In2Al3AsSb4 in Imm2 by PBE0 → calculated smallest direct gap 1.580 eV
face-centered cubic ruthenium by DFT (LDA) → volume 13 Å³/atom; vs observed: Ru (P63/mmc): volume = 13.57 Å³/atom (diffraction)